iron phosphorus trisulfide (C2/m, #12), biaxially strained by +1.2% in the (001) plane | DFT-LDA (remark: not the ground state; doubtful: it relaxed to a cell whose proportions differ from the given one's by over 8%) | max. atomic spin moment ms 0.000 Bohr magnetons | average in-plane stress (tensile positive) 2.067 GPa [observed: unstrained FePS3 (monoclinic layered, C2/m): ordered moment = 4.52 μB (single crystal, for Fe, 2 K, single-crystal neutron diffraction)]
Ga3 In1 Sb4 (R3m, #160) | WC | formation energy per atom -0.10 eV atom⁻¹
Ga4 In4 S1 Se7 (P3m1, #156), biaxially strained by -0.75% in the (0001) plane | PBE+D3(BJ) | calculated minimum direct band gap 0.610 eV
Pb8S3Se3Te2 (Pm) | rev-vdW-DF2 | ρ 7.790 g cm⁻³ | avg. NN distance rNN 2.960 Å | cell length b 4.374 Å | unit cell dimension c 24.96 Å | interaxial angle β in the conventional cell 90.27 °